First-principles data

Formula & Space group & Case & Method & Remark & Ionization potential [eV] & measured \\
\hline
(001)-oriented nickel(II) tungstate surface & P2$_1$/c & 5.0 Å slab & r2SCAN+SOC & - & 6.97 & - \\
LaHCl$_2$ & R3m & sheet, 1 monolayer & HISS+SOC & - & 8.88 & - \\
(11-20)-oriented NaIBr$_2$ surface & P6$_3$/mmc & 6.9 Å slab & DFT (PBEsol) & - & 5.82 & - \\
(110)-oriented Co$_2$Ge$_3$O$_8$ surface & C2/m & 14.7 Å slab & HSE12s & - & 8.09 & - \\
(010)-oriented B$_3$PAsSb surface & Cm & 8.5 Å slab & DFT-LDA & - & 5.51 & - \\
NaAlSe2 & C2/m & (001) surface, 16.9 Å film & HISS & - & 7.21 & - \\
Sr3In2As4 & C2/m & (110) surface, 12.1 Å film & HSE12s & - & 3.92 & - \\
Mn$_2$GeI$_6$ & P-31m & sheet, 2L & r2SCAN+rVV10 & not the ground state & 5.97 & - \\
(010)-oriented SrSbO$_2$Cl surface & P2$_1$/m & 12.5 Å slab & r2SCAN+rVV10 & - & 5.46 & - \\
(11-20)-oriented wurtzite aluminium phosphide surface & - & 15.4 Å slab & DFT-LDA & - & 5.82 & - \\
(010)-oriented KCN$_6$O$_2$ surface & P-1 & 12.1 Å slab & r2SCAN meta-GGA & - & 6.63 & - \\
BaSrTe2 & R3m & (11-20) surface, 9.4 Å film & PBEsol+D3(BJ) & - & 4.07 & - \\
SnSeS & - & sheet & r2SCAN meta-GGA & - & 6.50 & - \\
(010)-oriented LuYO$_4$ surface & Cm & 5.4 Å slab & r2SCAN meta-GGA & - & 4.04 & - \\
anatase (titania) & - & (101) face, 7.0 Å slab & r2SCAN+D3(BJ)-ATM & - & 7.98 & ionisation energy 8.07 eV ((101) face, photoelectron spectroscopy) \\
(100)-oriented In$_4$GeS$_3$ surface & Pmmn & 5.5 Å slab & HSE06 hybrid DFT & doubtful: this k-mesh is coarse for a metal & 4.93 & - \\